First-principles data

With DFT (r2SCAN), we obtain for Ba3HfRe2O9 in P-3m1 a formation energy of -2.76 eV per atom.
With DFT (r2SCAN), we obtain for Ba(SCN)Cl in P21/m a formation energy of -1.31 eV per atom.
Calculations on full-Heusler YPd2Sn with DFT (r2SCAN) yield a formation energy of -0.89 eV per atom.
With r2SCAN+rVV10, we obtain for CaAlGeH in R-3m a formation energy of -0.52 eV per atom.
Calculations on K3SbSe4 (potassium tetraselenoantimonate) in R3c with DFT (PBE) yield a formation energy of -0.87 eV per atom.
Calculations on Ni3Co2Se5 in C2 with DFT (r2SCAN) yield a formation energy of -0.25 eV per atom.
With DFT (r2SCAN), we obtain for MnPd3Al2 in P-3m1 a formation energy of -0.77 eV per atom.
With DFT (r2SCAN), we obtain for BaSrYPaO6 in R3 a formation energy of -3.63 eV per atom.
Calculations on Bi2NiCrO6 in R3 with r2SCAN+U yield a formation energy of -1.53 eV per atom.
Calculations on Cs2NaTlAs2 in Ibam with DFT (PBE) yield a formation energy of -0.39 eV per atom.
With DFT (PBE), we obtain for Er2Ir3Si5 in Ibam a formation energy of -0.96 eV per atom.
With r2SCAN+rVV10, we obtain for Rb3Pt2Ag in Ibam a formation energy of 0.30 eV per atom.
Calculations on Fe2CoAl in F-43m with DFT (r2SCAN) yield a formation energy of -0.22 eV per atom.
With DFT (r2SCAN), we obtain for Cs2PdP2 in Cmcm a formation energy of -0.66 eV per atom.
Calculations on cotunnite lead fluoride with hybrid DFT (HSE06) yield a formation energy of -2.38 eV per atom. In the lab, PbF2 (Pnma) shows a formation enthalpy of -664 kJ/mol (orthorhombic).
With r2SCANh, we obtain for MgCN2 (magnesium cyanamide) in I-42d a formation energy of -0.19 eV per atom. When MgCN2 (R-3m) is measured, the formation enthalpy is -60.3 kcal/mol (298 K).
Calculations on Cs3AlH4I2 in P4/nbm with DFT (r2SCAN) yield a formation energy of -0.87 eV per atom.
With DFT (r2SCAN), we obtain for RbCuF4 in Immm a formation energy of -2.18 eV per atom.
Calculations on PaAl3 in R-3m with DFT (r2SCAN) yield a formation energy of -0.27 eV per atom.
With hybrid DFT (HSE06), we obtain for γ-TeO2 in P212121 a formation energy of -0.94 eV per atom. As measured, TeO2 (P41212) has a formation enthalpy of -77.3 kcal/mol (298 K).
With r2SCAN+rVV10, we obtain for RbCu2I3 in Cmcm a formation energy of -0.69 eV per atom.
Calculations on CaCuSi in Imm2 with DFT (r2SCAN) yield a formation energy of -0.42 eV per atom.
With DFT (PBE), we obtain for K2Dy4Cu4S9 in C2/m a formation energy of -1.44 eV per atom.
With r2SCAN+rVV10, we obtain for La2SnCl2 in P-3m1 a formation energy of -1.96 eV per atom.
With DFT (r2SCAN), we obtain for DyAuAl in Pnma a formation energy of -0.88 eV per atom.
With r2SCANh, we obtain for CsIBr in I4/mmm a formation energy of -1.39 eV per atom.
With DFT (PBE), we obtain for CuCr2S3Cl in R-3m a formation energy of -0.68 eV per atom.
With r2SCAN+rVV10, we obtain for Cu2SnS3 (dicopper tin trisulfide) in C222 a formation energy of -0.42 eV per atom. Experiment gives Cu2SnS3 (Cc) a formation enthalpy of -264 kJ/mol, or -0.456 eV per atom (from its formation enthalpy from sulphides).
With PBE0, we obtain for tetragonal hafnium oxide a formation energy of -3.60 eV per atom. Experiment gives HfO2 (phase not stated) a formation enthalpy of -271.1 kcal/mol (298 K).
With r2SCAN+rVV10, we obtain for Zr4SiTe2Cl2 in I4/mmm a formation energy of -1.22 eV per atom.
Calculations on Te2O3F2 in P-1 with r2SCAN+rVV10 yield a formation energy of -1.57 eV per atom.
With DFT (r2SCAN), we obtain for LiGaSi2O6 in P21/c a formation energy of -2.71 eV per atom.